Calculated properties

Task: estimate the PET-OMat-S (machine-learned potential) result for LiIrAl2 in Fm-3m.
Answer: average volume per atom 14 A^3/atom
Experimentally, it has a volume of 13.54 Å³/atom (diffraction).

Task: estimate the rev-vdW-DF2 result for V2S3Te in P3m1.
Answer: average volume per atom 19 A^3/atom

Q: What does CHGNet 0.3.0 (machine-learned potential) give for Ni2GeSi in P2_1/m (+2.4% uniaxial strain along [100])?
A: The average volume per atom is 13 A^3/atom.

Q: What does DFT (PBEsol) give for MgZn5O6 in P3m1?
A: The average volume per atom is 12 A^3/atom.

Q: What does DFT (PBE) give for Ba2MnCoO6 in P4/mmm?
A: The average volume per atom is 12 A^3/atom.

Q: What does MACE-MPA-0 (machine-learned potential) give for AsFe2SbO6 in R3m (remark: not the ground state)?
A: The average volume per atom is 14 A^3/atom.

Task: estimate the DFT (PBEsol) result for VTaO4 in Cmmm (at 5 GPa).
Answer: average volume per atom 11 A^3/atom

Task: estimate the MACE-MPA-0 (machine-learned potential) result for Co3FeSi4 in R3.
Answer: average volume per atom 11 A^3/atom

Task: estimate the DFT (PBE) result for NaAgCl2 in P4/mmm.
Answer: average volume per atom 22 A^3/atom

Task: estimate the DFT (PBEsol) result for ZnGeN2 in P3m1.
Answer: average volume per atom 12 A^3/atom
Experiment gives ZnGeN2 (Pna21) a volume of 11.40 Å³/atom (diffraction).

Task: estimate the MACE-MPA-0 (machine-learned potential) result for In3GaO6 in R3 (+1% biaxial strain in the (0001) plane).
Answer: average volume per atom 12 A^3/atom

Task: estimate the MACE-MPA-0+D3(BJ) (machine-learned potential) result for In2TeSe in Cm.
Answer: average volume per atom 33 A^3/atom